crystal	symmetry	system	theory	remark	result	expt.
B20 CoSi	-	[001] axis strained uniaxially by -1%	PBEsol	-	theoretical density 6.820 g cm⁻³; average nearest-neighbor distance ⟨d$_{NN}$⟩ 2.302 Å; distance from silicon to the closest atom in its first coordination shell 2.302 Å; largest Si–ligand distance in the first coordination shell 2.729 Å; average transverse strain 0.288 %	unstrained CoSi (B20, P213): density = 6.5 g/cm³
B3 AlSb	-	at a pressure of 4.5 GPa	r²SCAN	without LO-TO splitting	highest optical phonon frequency at Γ 340 1/cm	AlSb (F-43m) at ambient pressure: highest zone-centre phonon = 319 cm⁻¹ (infrared reststrahlen reflectivity)
Fe$_{2}$Co$_{3}$Pt$_{3}$	Pmmm	-	MACE-MPA-0 (machine-learned potential)	-	cell volume per atom 13.2 Å³/atom	-
Ge$_{2}$CO$_{6}$	C2	-	PBE+rVV10L	-	directionally averaged hole effective mass (harmonic mean) 3.711 m0	-
α-Si3N4	P31c	+1% biaxial strain in the (11-20) plane, other dimensions held	MACE-MPA-0 (machine-learned potential)	-	elastic strain energy 3.525 meV atom⁻¹; average in-plane stress (tensile positive) 5.190 GPa	-
CrCoNi$_{2}$B$_{4}$	Pm	+1.5% isotropic strain within the (001) plane	PBE	-	lattice parameter a 4.091 Å; lattice constant b 3.039 Å; lattice parameter c 5.277 Å; theoretical density 6.875 g cm⁻³; average nearest-neighbor distance ⟨d$_{NN}$⟩ 1.971 Å; distance from chromium to the closest atom in its first coordination shell 2.138 Å	-
ordered AlP$_{0.8}$As$_{0.2}$	I$\bar{4}$	-	PBEsol	-	cell volume per atom 20.9 Å³/atom	-
BeCo$_{2}$Si	Fm$\bar{3}$m	-	PBE	-	cell volume per atom 9.7 Å³/atom	-
CoPd	P3m1	-	PBE	-	cell volume per atom 13.3 Å³/atom	-
ZrMoSi$_{2}$	Pmm2	-	LDA	-	K$_{0}$ 165 GPa	-
Ge7Si	Amm2	+6.75% shear strain between [001] and [100]	PBE	-	lowest zone-center optical phonon frequency (negative if imaginary) 57.81 1/cm	-
InScN2	R3m	-	r²SCAN	-	theoretical density 5.173 g cm⁻³; average nearest-neighbor distance ⟨d$_{NN}$⟩ 2.117 Å; lattice parameter a 3.506 Å; lattice parameter c 16.99 Å; mean distance d$_{avg}$ of the 4 nearest atoms from the Sc site 2.112 Å	-
ScNbSe$_{2}$Te$_{2}$	P$\bar{6}$m2	-	rev-vdW-DF2	-	density of states within about 0.2 eV of the Fermi energy 1.009 states/eV per atom	-
TiMoS$_{3}$	P2$_{1}$/m	-	HSE06	-	calculated E$_{gap}$ 0.00 eV	-
LaAgBiSb	P4/nmm	-	r2SCAN+SOC	-	cell volume per atom 27.8 Å³/atom	-
MnCoC$_{2}$O$_{6}$	R$\bar{3}$	-	r2SCAN+rVV10	-	calculated E$_{gap}$ 1.18 eV	-
Sc$_{2}$Y$_{2}$AlN$_{5}$	C2/m	-	MACE-MPA-0+D3(BJ) (machine-learned potential)	-	cell volume per atom 12.0 Å³/atom	-
Cr$_{4}$S$_{3}$OBr$_{4}$	-	free-standing 2D crystal, in-plane ε$_{xx}$ = ε$_{yy}$ = +2%	PBE+U	-	largest on-site spin moment 3.234 Bohr magnetons	-
C	Ia$\bar{3}$	(110) biaxial strain, ε$_{∥}$ = +2.4%, ε$_{⊥}$ = 0	PBEsol	-	calculated E$_{gap}$ 2.36 eV	unstrained C (phase not stated): band gap = 5.3 eV
Co$_{4}$GaAlO$_{7}$	P6$_{3}$/mmc	-	r²SCAN	-	magnetic moment 0.00 μ_B/atom	-
BaCeNCl3	Ima2	+1.2% biaxial strain in the (001) plane	PBE	-	cell volume per atom 26.7 Å³/atom	-
LaBiAl$_{2}$O$_{6}$	P4$_{2}$/mcm	at a pressure of 12 GPa	HSEsol	doubtful: the step to a band edge, which was taken from another method's bands, may not hold here	calculated E$_{g}$ (direct) 4.465 eV	-
YAl$_{3}$Ga$_{2}$N$_{6}$	P3m1	-	r2SCAN0	-	calculated E$_{g}$ (direct) 3.224 eV	-
Zn2CdWO6	Imm2	-	SevenNet-0 (machine-learned potential)	-	lowest zone-center optical phonon frequency (negative if imaginary) -133.6 1/cm	-
TaSi$_{3}$CGe$_{3}$	Cm	-	PET-MAD-S 1.6 (machine-learned potential)	-	lowest zone-center optical phonon frequency (negative if imaginary) 56.87 1/cm	-
calcite-type ScBO$_{3}$	R$\bar{3}$c	-	RPBE	-	cell volume per atom 10.5 Å³/atom	volume = 9.93 Å³/atom (diffraction)
Cu$_{3}$In$_{2}$AlO$_{6}$	C2/m	[001] axis strained uniaxially by +1.5%	PBE	doubtful	directionally averaged hole effective mass (harmonic mean) 1.429 m0	-
NbTi$_{3}$O$_{8}$	C2/m	-1.2% isotropic strain within the (001) plane	PBEsol	doubtful	density of states within about 0.4 eV of the Fermi energy 0.342 states/eV per atom	-
Pb$_{2}$AsTaO$_{6}$	Amm2	-	MACE-MPA-0 (machine-learned potential)	-	cell volume per atom 15.6 Å³/atom	-
YSc$_{2}$AlN$_{4}$	Cm	+0.75% isotropic strain within the (100) plane	r²SCAN	-	largest Al–ligand distance in the first coordination shell 2.176 Å; lattice strain perpendicular to the (100) planes -0.296 %	-
HfZrO4	P-4m2	+2% biaxial strain in the (001) plane	PET-OMat-S (machine-learned potential)	-	elastic strain energy 15.13 meV atom⁻¹; average in-plane stress (tensile positive) 10.25 GPa	-
filled skutterudite LaFe$_{4}$Sb$_{12}$	-	(111) biaxial strain, ε$_{∥}$ = +2.25%, ε$_{⊥}$ = 0	PBE	-	density of states within about 0.4 eV of the Fermi energy 0.362 states/eV per atom; spin polarization around the Fermi energy -49.50 %; largest on-site spin moment 0.421 Bohr magnetons	-